First-principles data

DFT-r2SCAN gives Zr32BC24N7 (space group P4/mmm, #123) a Young's modulus of 430 GPa.
DFT-r2SCAN gives Zr3Pb2N2 (space group P-3m1, #164) a formation energy from the elements of -1.12 eV per atom.
DFT-HSE06 predicts that Y3InO5S (space group R3m, #160) has a volume per atom of 15.3 A^3/atom.
DFT-r2SCAN predicts that MgZnGaSbN4 (space group Pc, #7) has a volume per atom of 12.7 A^3/atom.
DFT-HSE06 gives V3F14 (space group P2_1/c, #14) a computed electronic band gap of 2.77 eV.
Experiment gives BaMg2Bi2 (P-3m1) a volume of 33.63 Å³/atom (diffraction). HSE06+D3 gives BaMg2Bi2 (space group R-3m, #166) a volume per atom of 32.4 A^3/atom.
r2SCAN+rVV10 gives ordered Sn0.5Ge0.5F2 (space group P2_12_12_1, #19) a calculated density of 4.45 g/cc and a cohesive energy per atom of 4.14 eV per atom.
r2SCAN+rVV10 gives Mg15OsBr6Cl26 (space group C2/m, #12) a volume per atom of 22.8 A^3/atom.
DFT-r2SCAN gives a (03-1)-oriented surface of Y4Pt9Al24 (space group P-1, #2) an E_surf of 1.68 J m-2.
r2SCAN+rVV10 predicts that a (211)-oriented surface of RbWO3 (space group Pm-3m, #221) has an E_surf of 1.15 J m-2.
DFT-PBEsol predicts that Rh3TlAl2 (space group P4/mmm, #123) has a formation energy from the elements of -0.69 eV per atom.
DFT-r2SCAN predicts that a (001)-oriented surface of CaNdSc4O8 (space group P2_1/c, #14) has a work function Φ of 3.35 eV.